Ti2Ta5Mo (I4/mmm, #139)
functional: PBEsol+DMFT
maximum PM-phase persistent d-shell moment: 0.271 μB
maximum equal-time d-shell moment: 1.727 μB
quasiparticle mass renormalization: 1.102

YAgSSe (R-3m, #166)
functional: PBEsol
mh* (harmonic average over directions): 0.908 m_e
shear modulus (VRH average): 19.19 GPa
Young's modulus (Voigt–Reuss–Hill average): 52.78 GPa
ΔE (vs. P21 phase): 36.67 meV/atom
VRH Poisson's ratio: 0.376

SrMgAu2Ge2 (P-3m1, #164)
functional: PET-OMAD-S (machine-learned potential)
incompressibility: 71 GPa

Cs2SnCl4I2 (I4/mmm, #139)
functional: LDA
formation energy from the elements: -1.59 eV per atom

InGa2N2As (Imm2, #44), biaxially strained by +0.75% in the (001) plane
functional: r2SCAN
unit cell dimension a: 3.513 Å
b: 3.656 Å
lattice parameter c: 14.99 Å
theoretical density: 6.161 g/cc
⟨dNN⟩: 2.108 Å
d_min(As–first shell): 2.368 Å

BeHg3Te4 (I-42m, #121)
functional: r²SCANh
computed Eg^dir: 0.893 eV

Pd3S2 (R32, #155)
functional: LDA
formation energy from the elements: -0.35 eV per atom

Pd7Hg (Fm-3m, #225)
functional: PET-MAD-S 1.6 (machine-learned potential)
remark: without LO-TO splitting
highest-frequency Γ mode without LO–TO splitting: 213 cm⁻¹

Ba2Rh2Zn (Immm, #71)
functional: PET-OMat-S (machine-learned potential)
remark: without LO-TO splitting
highest-frequency Γ mode without LO–TO splitting: 208 cm⁻¹

Ba2SrNa (Cmmm, #65)
functional: r2SCAN
volume per atom: 57.8 Å³/atom

InGa5As6 (Pmm2)
functional: B3PW91
computed Eg^dir: 1.259 eV

Rh2ZnAl (P4/mmm)
functional: vdW-DF2
remark: without LO-TO splitting
highest-frequency Γ mode without LO–TO splitting: 300 cm⁻¹

Mg2Cd2Te3S (Cm)
functional: PBEsol
longitudinal wave speed cL in a polycrystal: 3.610 km s⁻¹
transverse acoustic velocity vT in polycrystalline form: 1.728 km s⁻¹
Debye temperature ΘD from the average sound velocity: 184.6 K

MoTaW4 (Cmmm)
functional: EAM (force field)
shear modulus (VRH average): 134.5 GPa
Young's modulus (Voigt–Reuss–Hill average): 347.5 GPa
VRH Poisson's ratio: 0.292
longitudinal wave speed cL in a polycrystal: 5.136 km s⁻¹
transverse acoustic velocity vT in polycrystalline form: 2.783 km s⁻¹
Debye temperature ΘD from the average sound velocity: 365.9 K

D1a WNi4
functional: CHGNet 0.3.0 (machine-learned potential)
volume per atom: 11.7 Å³/atom
observed: volume 11.67 Å³/atom (diffraction)

Li3NbO4 (I4/mmm, #139), P = 6 GPa
functional: r2SCAN
ΔV/V0: -4.719 %

Hf2ZrCN2 (P3m1), +3% uniaxial strain along [11-20]
functional: r2SCAN
remark: without LO-TO splitting
highest-frequency Γ mode without LO–TO splitting: 608 cm⁻¹

CoCu7 (Fm-3m, #225)
functional: HSE06
remark: not the ground state; doubtful
shear modulus (VRH average): 56.75 GPa
Young's modulus (Voigt–Reuss–Hill average): 148.2 GPa
stiffness matrix element C11: 171.2 GPa
stiffness matrix element C12: 105.5 GPa
stiffness matrix element C44: 81.77 GPa
VRH Poisson's ratio: 0.306

NbMo4Pt2Cu (P-4m2)
functional: vdW-DF-cx
remark: doubtful: it includes the strain energy of another functional's geometry
formation energy from the elements: -0.12 eV per atom

Ba2CN2I2 (C2/m)
functional: vdW-DF-C09
volume per atom: 28.7 Å³/atom

NaGdSe2 (R-3m)
functional: PBEsol
remark: without LO-TO splitting
highest-frequency Γ mode without LO–TO splitting: 182 cm⁻¹

Ta5Pt (Cmmm, #65)
functional: r2SCAN
volume per atom: 17.4 Å³/atom

BaCaPdO4 (P2/m)
functional: r2SCAN
computed E_gap: 0.92 eV

Ca4AsS2Cl (I4/mmm)
functional: PBEsol
remark: doubtful
average electron effective mass: 0.40 m_e